DFT results

According to GGA-PBEsol, monoclinic TaTbO4 (No. 15) has a lattice constant a of 6.960 Å, a lattice constant b of 10.94 Å, a lattice constant c of 5.062 Å, a density of 9.119 g/cm³, a mean distance to the nearest neighbour of 1.964 Å and a β of the conventional cell of 130.3 °. In the lab, it shows b = 11.019 Å (single crystal, 300 K, single-crystal X-ray diffraction, on the paper's own axes).